With DFT-HSE06, we obtain for NaAg3Te4 (Pnma) a calculated E_gap of 1.0 eV. Calculations on beta-PtO2 with DFT-HSE06 yield a net magnetization of 0.0 μB per atom. With HSE06+D3, we obtain for AgHg3Te3I (Cm) an E_form of -0.2 eV/atom. Calculations on Pa2CN (P4/mmm) with DFT-r2SCAN yield a mass density of 12.81 g/cc, a signed distance to the hull of all other phases (positive above) of 7 meV atom⁻¹, a cohesive energy Ec of 7.49 eV/atom and a Fermi-level density of states of 0.57 per eV per atom. Calculations on Na3Li4Cu10 (P4/mmm) with DFT-r2SCAN yield a highest zone-centre vibrational wavenumber excluding the longitudinal-optical (LO) shift of 462 cm-1, a lowest optical phonon frequency of 21 cm-1 and a ν(Na) for oscillation in unison with its own images of 74 cm-1. Calculations on Ti2O3F2 (Cmmm) with DFT-r2SCAN yield a static dielectric constant ε0 of 47. With linear response in PBEsol, we obtain for TiW2 (I4/mmm) a total EPC strength of 0.55. With DFT-r2SCAN, we obtain for Ti2O3(OH)2·2H2O (C2/m) an E_form of -1.9 eV/atom. Calculations on KTaTe2 (P63/mmc) (temperature: 300, doping: 19) with DFT-r2SCAN yield an electron conductivity effective mass at 300 K and a carrier concentration of 10¹⁹ cm⁻³ of 0.63 mₑ, a Fermi surface complexity factor at an electron concentration of 10¹⁹ cm⁻³ and 300 K of 13.1, a (S²σ)_max for electron doping (CRTA, τ = 10 fs, T = 300 K) of 38.2 μW/(cm K²), a doping-optimised n-type power factor along the most favourable axis at 300 K for a 10 fs scattering time of 42.3 μW/(cm K²), a peak σS² along the most favorable axis relative to σS² along the least favorable axis at equal n-type doping (300 K) of 1.2 and a hole inertial (conductivity) effective mass at 300 K for p = 10¹⁹ cm⁻³ of 0.58 mₑ. With DFT-r2SCAN, we obtain for KY(TeO3)2 (P2_1/c) an atomic volume of 17 Å³ per atom. In experiments on KY(TeO3)2 (Pnma), the volume is 17.39 Å³/atom (298 K, diffraction). With DFT-HSE06, we obtain for CdNb2O6 (P-3) an electronic part of the relative permittivity (εel) of 4.35, a frequency of the lowest Γ-point optical mode of 123 cm-1 and a maximum phonon frequency ω_max at Γ (with NAC) of 814 cm-1. With PBEsol, from the optical spectrum, we obtain for ordered PdIn0.5Al0.5 (Fm-3m) (wavelength: 633, thickness: 10) a conduction-electron plasma energy of 8.05 eV.